DFT results

At the r2SCAN level, Be1 Li1 Sb1 (#186) shows a shear modulus G of 50.5 GPa and an E of 118 GPa.

At the r2SCAN level, MgZrIrGa (F-43m) shows a V/N of 16.4 Å³ per atom.

At the r2SCAN+U level, Fe1 Nb1 O4 (#13) shows a V/N of 12.4 Å³ per atom. In the lab, it shows a volume of 10.82 Å³/atom (diffraction).

According to HSE06, orthorhombic CaHfO3 (Pnma) has a theoretical E_g (direct) of 6.15 eV.